[DFT-PBEsol] rhombohedral CsLaSeTe (R3m) (remark: without LO-TO splitting): top zone-centre optical mode = 151 cm^-1
[r²SCAN+D3(BJ)-ATM] trigonal Mg2Pd3Ga (P-3m1): atomic volume = 15.0 Å³/atom
[DFT-r2SCAN] tetragonal NaIn3 (I4/mmm): mean density of states in a window of roughly ±0.2 eV centred on E_F = 0.398 states/eV per atom, Fermi-surface average of v_F = 10.74 10⁵ m/s
[DFT (LDA)] Te (P3121), at 2 GPa: atomic volume = 29.8 Å³/atom; vs experiment: Te (P3121) at ambient pressure: volume = 34.00 Å³/atom (diffraction)
[DFT-r2SCAN] monoclinic SrTa2O6 (C2/m), +3.6% shear, axes [100] and [010]: calculated band gap = 4.67 eV; vs experiment: unstrained SrTa2O6 (orthorhombic, Pnma): band gap = 4.4 eV
[PBEsol+D3(BJ)] monoclinic MgPb2I6 (C2/m) (remark: doubtful: it includes the strain energy of another functional's geometry): ΔH_f = -1.11 eV per atom
[DFT-r2SCAN] tetragonal Ba6InGaO10 (I-42m): ΔH_f = -2.40 eV per atom
[PET-OMAD-S (machine-learned potential)] cubic Zn2Si (Fm-3m): bulk modulus K = 86 GPa